First-principles data

At the GGA-PBEsol level, the (110) face of YInN2 in P4/mmm, #123 (9.6 Å thick film) shows a work function Φ of 3.81 eV.
Experimentally, the (110) surface of InP (F-43m) has an electron affinity of 4.4 eV ((110) face, derived from the photoelectric threshold). According to PBE+D3(BJ), the (110) face of indium monophosphide (12.5 Å thick film) has a CBM depth below vacuum of 4.03 eV.
In the lab, bulk Mg2Ge (cubic, Fm-3m) shows a band gap of 0.55 eV. At the WC level, the (111) face of antifluorite dimagnesium germanide (7.3 Å thick film) shows a calculated band gap E_g of 0.67 eV.
At the PET-OMAD-S (machine-learned potential) level, a neutral Al vacancy (next to 8 Al and 4 Ir) in IrAgCuAl9 in P4mm (24-atom cell, from the pure elements) shows a defect formation enthalpy ΔH_f of 0.36 eV.
At the GGA-PBEsol level, a neutral hydrogen vacancy in fluorite-type titanium(II) hydride (supercell size: 48 atoms, chemical potential limit: Ti-rich) shows a defect formation enthalpy ΔH_f of 0.04 eV.
According to vdW-DF-cx, Hf3S5Se in Cm (remark: doubtful: it includes the strain energy of another functional's geometry) has a formation energy per atom of -1.73 eV/atom.
Measurements on PtSi (Pnma) find a work function of 5.4 eV (300 K). At the RPBE level, the (001) face of MnP-type platinum monosilicide (14.9 Å thick film) shows a work function Φ of 4.65 eV.
Experiment gives undoped CrSBr (FeOCl type, Pmmn) a band gap of 1.5 eV (electronic gap, approximate). According to HSEsol, a neutral chromium vacancy in chromium thiobromide in Pmmn, #59 (36-atom host supercell) (remark: doubtful) has a calculated largest energy gap near the Fermi level of 0.396 eV, a calculated occupied-unoccupied gap of 0.396 eV, a total magnetic moment per cell of 30 μ_B and a maximum site-projected spin moment of 3.120 μ_B.
At the GGA-PBEsol level, the (11-20) face of AISe in P3m1, #156 (8.6 Å thick film) shows an IP of 5.54 eV.
According to r2SCAN meta-GGA, the (11-20) face of Nb2CN in R-3m, #166 (6.3 Å thick film) has a work function Φ of 3.68 eV.
According to GGA-PBEsol, GaAl in R-3m has a cell length a of 2.861 angstrom and a c-axis lattice parameter of 14.37 angstrom.
At the HSE06 hybrid DFT level, Pb4Te3Se in Pm-3m, #221 shows a calculated band gap E_g of 0.67 eV.
According to GGA-PBEsol, a neutral Pb vacancy (site 3 of 3) in Pb5S3Se2 in C2/m (30-atom cell) has a calculated largest energy gap near the Fermi level of 0.469 eV and a calculated occupied-unoccupied gap of 0.000 eV.
At the MS2 level, Li2AlInW4O16 in C2 (remark: doubtful: it includes the strain energy of another functional's geometry) shows a formation energy per atom of -2.27 eV/atom.
According to GGA-PBE, Pb4S2SeTe in P2/m, #10 has a mean S–neighbor distance (6 nearest neighbors) of 3.031 angstrom.
At the revTPSS level, the (110) surface of zinc-blende SiGe in F-43m (7.8 Å film, hydrogen-capped) shows an IP of 4.65 eV.